The (0001) surface of 4H diamond (C) (P63/mmc) (12.4 Å film, hydrogen-capped) was studied in PBEsol, where its ionization energy equals 3.40 eV.

rutile tin dioxide(001) surface (P42/mnm, no. 136) (8.0 Å film) was studied in HSE06@PBE, where its ionization energy equals 7.85 eV. When SnO2 (P42/mnm) is measured, the ionisation energy is 7.9 eV (valence band maximum relative to vacuum).

Within PBE0@PBE, a nanosheet of orthorhombic ordered W0.5Mo0.5Se2 (Pmmn, no. 59) (1 layer) is found to have an ionization energy of 5.73 eV.

Within PBEsol, a (110)-oriented film of Cd2As2O7 (cadmium pyroarsenate) (about 11 Å thick, with Se for the outermost O) is found to have an ionization energy of 6.35 eV.

Within optB86b-vdW, a nanosheet of rhombohedral BiSSbTe2 (R3m, no. 160) (1 layer) (remark: doubtful) is found to have an ionization energy of 5.32 eV.

Within PBE, a nanosheet of trigonal HfSSe (P3m1, no. 156) (2 layers) (remark: doubtful) is found to have an ionization energy of 5.99 eV.

Within PBE+D3(BJ), the (100) surface of GaAlN2 (Pmn21) (4.7 Å film) is found to have an ionization energy of 5.51 eV.

A nanosheet of ordered Sb2Se1.5Te1.5 was studied in PBE (remark: doubtful), where its ionization energy equals 4.49 eV.

Within PBEsol, a (11-20)-oriented film of CSSiZn (about 8 Å thick (on the ordered crystal's own axes), with Te for the outermost S) is found to have an ionization energy of 4.53 eV.

The (11-20) surface of Y3C2I (P-3m1) (7.5 Å film) was studied in r2SCAN, where its ionization energy equals 2.87 eV.

wurtzite zinc oxide(10-10) surface (14.0 Å film) was studied in HSE06@PBE, where its ionization energy equals 7.32 eV. Experimentally, it has an ionisation energy of 8 eV ((10-10) face).

orthorhombic Mg3SSe2(010) surface (Cmc21, no. 36) (3.6 Å film) was studied in HSE06@PBE, where its ionization energy equals 6.87 eV.